Calculations on a neutral Al vacancy in ScPtAl in Pnma (Al-rich) with DFT-r2SCAN yield a formation energy of 2.49 eV. With DFT-r2SCAN, we obtain for antiperovskite Li3OCl a magnetic moment of 0.00 μB/atom. In experiments on Ba4Ru3O10 (Cmce), the bulk modulus is 113.3 GPa (X-ray diffraction to 5.4 GPa). With DFT-r2SCAN, we obtain for orthorhombic Ba4Ru3O10 in Cmce, orthorhombic a bulk modulus of 108 GPa. In experiments on BiCuOS (P4/nmm), the band gap is 1.1 eV (tetragonal ZrCuSiAs type, powder, 300 K, UV-Vis diffuse reflectance) and the optical gap is 1.1 eV (powder, 298 K, approximate, optical absorption spectroscopy). Calculations on tetragonal BiCuOS in P4/nmm, tetragonal with DFT-HSE06 yield a calculated least direct gap of 1.58 eV, a calculated band gap with spin-orbit coupling of 1.00 eV, a density of 8.31 g/cm³ and an energy above competing phases of -37 meV/atom. Calculations on triclinic CuGa8(BF4)7F4 in P1, triclinic with DFT-HSE06 yield a calculated least direct gap of 2.62 eV. Calculations on hexagonal BaSnSi3O9 in P-6c2, hexagonal with DFT-r2SCAN yield a calculated band gap of 4.66 eV. Calculations on Mn2Ge in P63/mmc with DFT-r2SCAN yield a volume of 14.4 Å³/atom. With DFT-r2SCAN, we obtain for tetragonal NaLi3GeO4(101) in I4/m, tetragonal a surface energy of 0.82 J/m2. With r2SCAN, for its lowest face, we obtain for Gd3MgRu2 in P4/mmm a surface energy of 0.68 J/m² and a work function of 3.07 eV. With DFT-r2SCAN, we obtain for cubic Ta2ReOs in Fm-3m, cubic a magnetic moment of 0.00 μB/atom. With r2SCAN+U, we obtain for orthorhombic Mn2O3 in Pbca, orthorhombic a magnetic moment of 1.60 μB/atom. Calculations on rhombohedral In12Al4O24F in R-3, rhombohedral (no spin) with r2SCAN+rVV10 yield a volume of 11.6 Å³/atom. Calculations on the (001) surface of AsSe2 in C2 with DFT-r2SCAN (remark: on (001), next to Se) yield a barrier to splitting gaseous H2 in r2SCAN of 1.284 eV, a transition-state energy for splitting H2 in r2SCAN of 1.28 eV and an energy of H2's fragments side by side in r2SCAN of 0.77 eV. Calculations on monoclinic LaV3O9 in P21/m, monoclinic with HSE06 with spin-orbit coupling where it matters, at 300 K yield a density-of-states mass of the electrons in HSE06 of 4.40 mₑ. With DFT-r2SCAN, we obtain for orthorhombic MgNi2Si2 in Cmcm, orthorhombic a volume of 13.9 Å³/atom. With DFT-r2SCAN, we obtain for tetragonal CaGe3 in I4/mmm, tetragonal a density of 5.15 g/cm³, an energy above competing phases of 164 meV/atom, a cohesive energy of 3.69 eV/atom and a states at Fermi level of 0.37 per eV per atom.